Computed values

Compound; Space group; System; Method; Mean atomic volume [Å^3/atom]; measured
HfVW2Si4; Pmm2; -; r2SCAN; 15.1; -
Br₃Cl₃Cs₂Ge₂; P4̄m2, #115; -; PET-OMAD-S (machine-learned potential); 30.6; -
AlPt₃SnZn₃; Amm2, #38; P = 6 GPa; PBE; 15.3; -
Hf2Ti2CN; Pm; -; MACE-MPA-0 (machine-learned potential); 14.3; -
beta-Sn3N4; P63/m; -; PET-OMat-S+D3(BJ) (machine-learned potential); 16.8; -
Cs3TaO8; I-42m; +3% biaxial strain in the (110) plane; LDA; 17.8; -
Nb₂O₈TaV; P2/m, #10; -; PBE; 11.7; -
PdPt₃Si₄; Pm, #6; -; PBEsol; 14.8; -
Sc2InGaB2N6; C2; -; PBEsol; 11.2; -
BrGePPb; Pmn2₁, #31; +1% equibiaxial strain in (010); LDA; 24.2; -
B27-titanium monoboride; -; +1.6% equibiaxial strain in (001); PBEsol; 10.7; unstrained TiB (Pnma): volume 10.67 Å³/atom (diffraction)
C₄GeSn₃; Pmm2, #25; -; LDA; 14.9; -
InSn; P6₃/mmc, #194; -; r2SCAN; 29.0; -
AgAl₇; P6̄m2, #187; -; PBE; 16.7; -
Sc2AlInN4; Imma; at 6 GPa; PBE; 11.0; -
AgInSTe; C2, #5; C2-type ordering; MACE-MPA-0+D3(BJ) (machine-learned potential); 28.5; -